DFT-r2SCAN run on rhombohedral InSbO₃ (R3m) finished: V/N = 15.8 Å3/atom
r²SCAN+D3(BJ) run on rhombohedral Mg₃AlGaSe₆ (R3m), +3% axial strain along [11̄00] at fixed cross-section (remark: doubtful: the gap is so narrow that the bands may be crossed or inverted) finished: theoretical electronic band gap = 0.13 eV
DFT-r2SCAN run on orthorhombic Al₂B₃P₅ (Imm2) finished: formation enthalpy = -0.39 eV atom⁻¹
optB88-vdW run on tetragonal RhCo₂Sn (P4/mmm) finished: total magnetic moment per atom = 0.72 Bohr magnetons per atom
CHGNet 0.3.0 (machine-learned potential) run on tetragonal Ba₂Sc₂O₅ (P4/mmm) finished: lowest ω_opt(Γ) (< 0 if imaginary) = 70.54 cm-1
DFT (LDA) run on tetragonal ScRu₂P₂ (I4/mmm) finished: V/N = 14.2 Å3/atom
DFT-HSE06 run on K3Ta2NbO9 (Cmmm) finished: V/N = 12.7 Å3/atom
EAM (force field) run on tetragonal Ag₃PdAl₃ (I4mm) finished: Γ-point frequency of the computational cell's topmost phonon branch = 241.4 cm-1
PBEsol+D3(BJ) run on orthorhombic Cu₂CdSnSe₂Te₂ (Fmm2) finished: formation enthalpy = -0.16 eV atom⁻¹
r²SCAN+D3(BJ) run on CdI2-type nickel dioxide, uniaxial strain ε = +0.75% along [11̄00] (remark: without LO-TO splitting) finished: top zone-centre optical mode = 676 cm-1
MS2 run on tetragonal FeIr₂Al₃ (P4/mmm) finished: total magnetic moment per atom = 0.00 Bohr magnetons per atom
DFT-r2SCAN run on tetragonal KRb₃Pt₂H₄ (P4̄m2), -2.4% axial strain along [100] at fixed cross-section finished: lowest ω_opt(Γ) (< 0 if imaginary) = 35.87 cm-1, average ε_∞ = 3.253, directionally averaged long-wavelength refractive index = 1.804
r²SCAN+D3(BJ) run on tetragonal AcSBr (P4/nmm) finished: average ε_∞ = 4.418, directionally averaged long-wavelength refractive index = 2.102, Δn (n_e − n_o) = -0.087
SevenNet-0 (machine-learned potential) run on hexagonal MgMoN₂ (P6₃/mmc) finished: V/N = 9.9 Å3/atom [lab value: volume = 9.68 Å³/atom (298 K, diffraction)]
DFT-r2SCAN run on Sn2Te2SeS (Pm) finished: V/N = 30.0 Å3/atom
DFT (LDA) run on triclinic Rb₂Ga₂Br₅Cl (P1) finished: effective mass of electrons = 0.71 m_e
DFT-r2SCAN run on tetragonal Au₂CuVTe₄ (P4̄2m) (remark: doubtful: two programs disagree under PBEsol) finished: V/N = 28.8 Å3/atom
DFT-PBEsol run on rhombohedral Pt₃Au₂ (R3̄m) finished: lowest ω_opt(Γ) (< 0 if imaginary) = 34.06 cm-1
DFT-PBEsol run on orthorhombic GaInSb₂Te₆ (Imm2) (remark: without LO-TO splitting) finished: top zone-centre optical mode = 137 cm-1
CHGNet 0.3.0 (machine-learned potential) run on cubic MgInGa₄S₈ (F4̄3m), uniaxial strain ε = -3% along [111] finished: lowest ω_opt(Γ) (< 0 if imaginary) = -25.46 cm-1
PET-OMAD-S (machine-learned potential) run on monoclinic Zn₂Sn₂Bi₃As (C2) (remark: without LO-TO splitting) finished: top zone-centre optical mode = 233 cm-1
RPA@r²SCAN run on cubic SrF2 (Fm-3m), started as fluorite finished: formation enthalpy = -4.20 eV atom⁻¹ [lab value: formation enthalpy = -1217 kJ/mol (fluorite)]
DFT-r2SCAN run on tetragonal CdAg₂TiS₄ (I4̄), constrained to the MgAg₂TiS₄ lattice finished: average nearest-neighbor distance ⟨d_NN⟩ = 2.363 Å, mean distance between the cadmium site and the 4 closest atoms = 2.514 Å
DFT-PBEsol run on tetragonal Hf₃NbCN₃ (P4/mmm) finished: lowest ω_opt(Γ) (< 0 if imaginary) = 104.8 cm-1, ab-plane electron-phonon resistivity at 300 K = 15.23 μΩ-cm, phonon-limited resistivity along the c axis at 300 K = 24.99 μΩ-cm, electron-phonon coupling parameter = 0.817, conduction-electron mean free path at 300 K = 4.426 nm